First-principles data

TiPtNi2Al4 (R3m) by SevenNet-0 (machine-learned potential) => volume 13.6 Å³/atom
Rb2GeClBr5 (I4mm) by DFT-r2SCAN => volume 31.9 Å³/atom
C4H12Br4FeP (F-43m), biaxial ε_∥ = -1%, (001) plane by SevenNet-l3i5+D3(BJ) (machine-learned potential) => volume 14.4 Å³/atom
Fe6TlGe (P4/mmm) by DFT-PBEsol => volume 12.6 Å³/atom
LaNiCoSn2 (P4/nmm) by DFT-r2SCAN => volume 20.4 Å³/atom
Na2MnSnSe4 (I-4) by PET-OMat-S+D3(BJ) (machine-learned potential) (remark: doubtful: it relaxed to a cell whose proportions differ from the given one's by over 8%) => volume 27.1 Å³/atom
KAu2P (I-42d), biaxial ε_∥ = +1.5%, (001) plane by DFT-PBEsol => volume 30.5 Å³/atom
MnHgTe2 (R-3m), parallel spins by DFT-PBEsol => volume 24.7 Å³/atom
Cu3Ag6In2 (C2/m) by DFT-r2SCAN => volume 16.5 Å³/atom
Li2MgI4 (Cmmm) by DFT-PBEsol => volume 29.5 Å³/atom
LuC2 (C2/c) by DFT-PBEsol => volume 12.4 Å³/atom
Ca3Sc3Sn2TaO14 (P321) by DFT-HSE06 => volume 14.1 Å³/atom
K2AcBiTe4 (P2/m) by PET-MAD-S 1.6 (machine-learned potential) => volume 39.2 Å³/atom
FeB (P-6m2), +1.5% uniaxial deformation along [1-100] by DFT-r2SCAN => volume 8.1 Å³/atom; vs measured: unstrained FeB (Pnma): volume = 8.23 Å³/atom (300 K, diffraction)
BaMgAg2Nb2O8 (P-3) by MACE-MPA-0 (machine-learned potential) => volume 15.3 Å³/atom
Al2SiO5 (Cmcm) by DFT-r2SCAN => volume 9.2 Å³/atom; vs measured: Al2SiO5 (P-1): volume = 9.17 Å³/atom (diffraction)
La3Sn4Ge2 (C2/m) by DFT-HSE06 => volume 27.7 Å³/atom
A15 Nb3Al (Pm-3n), at 4.5 GPa by PET-OMAD-S (machine-learned potential) => volume 16.5 Å³/atom
Li2MgNi3H9 (P-3m1), biaxial ε_∥ = -3%, (0001) plane by PET-OMat-S (machine-learned potential) => volume 6.8 Å³/atom
MoCo3 (I4/mmm) by DFT-PBEsol => volume 11.2 Å³/atom; vs measured: MoCo3 (P63/mmc): volume = 11.69 Å³/atom (diffraction)
V2SiGe (Fm-3m), at 12 GPa by DFT-r2SCAN => volume 12.7 Å³/atom
MgZr3Ir2NiIn2 (Amm2) by DFT-HSE06 => volume 18.2 Å³/atom
KBe2F5 (C2), +1% uniaxial deformation along [001] by PET-OMAD-S+D3(BJ) (machine-learned potential) => volume 12.8 Å³/atom
ordered W0.25Mo0.75N (C2/m), +1% uniaxial deformation along [001] by DFT-r2SCAN => volume 10.1 Å³/atom
Hg3Zn3Se4Te2 (Cm), biaxial ε_∥ = -0.8%, (100) plane by PET-MAD-S 1.6+D3(BJ) (machine-learned potential) => volume 27.3 Å³/atom
wurtzite GaAs (P63mc), -3% biaxial strain in the (11-20) plane by GFN1-xTB (tight binding) => volume 23.2 Å³/atom; vs measured: unstrained GaAs (F-43m): volume = 22.59 Å³/atom (diffraction)
Hf3Ti2Se9Te (P3m1), at 4.5 GPa by r²SCAN+rVV10 => volume 22.3 Å³/atom
gamma-Li3PO4, biaxial ε_∥ = +1%, (010) plane by DFT-PBEsol => volume 9.9 Å³/atom; vs measured: unstrained Li3PO4 (Pnma): volume = 9.85 Å³/atom (diffraction)
Ca10N4SeS3 (P1) by DFT-PBEsol => volume 20.4 Å³/atom
V5Mo4 (P-3m1) by DFT-r2SCAN => volume 14.2 Å³/atom
V2NbGa2 (P4/mbm) by DFT-HSE06 => volume 14.8 Å³/atom
LiNbO3 (P4mm) by MS0 => volume 12.6 Å³/atom; vs measured: LiNbO3 (R3c): volume = 10.63 Å³/atom (293 K, diffraction)